{"compound": "LaGaTe3", "space_group": "P-1", "method": "r²SCAN+rVV10", "average volume per atom [A^3/atom]": 31.6}
{"compound": "Cs4CuSb3", "space_group": "P2_1", "method": "DFT (r2SCAN)", "average volume per atom [A^3/atom]": 45.5}
{"compound": "BiGaO2", "space_group": "P1", "method": "r²SCAN+rVV10", "average volume per atom [A^3/atom]": 15.5}
{"compound": "cubic barium fluoride", "space_group": "Fm-3m", "measured": "volume 19.86 Å³/atom (diffraction)", "method": "DFT (r2SCAN)", "average volume per atom [A^3/atom]": 19.8}
{"compound": "Sc2VTe5", "space_group": "Pc", "method": "r²SCAN+rVV10", "average volume per atom [A^3/atom]": 28.3}
{"compound": "LaMnBi", "space_group": "P21/m", "method": "r²SCAN+rVV10", "average volume per atom [A^3/atom]": 27.3}
{"compound": "B6As (boron subarsenide)", "space_group": "Pmna", "method": "r²SCAN+rVV10", "average volume per atom [A^3/atom]": 9.5}
{"compound": "Sn2TaO6", "space_group": "P2_1/c", "method": "r²SCAN+rVV10", "average volume per atom [A^3/atom]": 12.4}
{"compound": "Sr2CoPdO4", "space_group": "P2/m", "method": "r²SCAN+U", "average volume per atom [A^3/atom]": 13.8}
{"compound": "La4AsO2", "space_group": "P3", "method": "r²SCAN+rVV10", "average volume per atom [A^3/atom]": 23.6}
{"compound": "CoTi2WN5", "space_group": "Pmn21", "method": "DFT (r2SCAN)", "average volume per atom [A^3/atom]": 9.9}
{"compound": "MnAuF3", "space_group": "P1", "method": "r²SCAN+U", "average volume per atom [A^3/atom]": 13.7}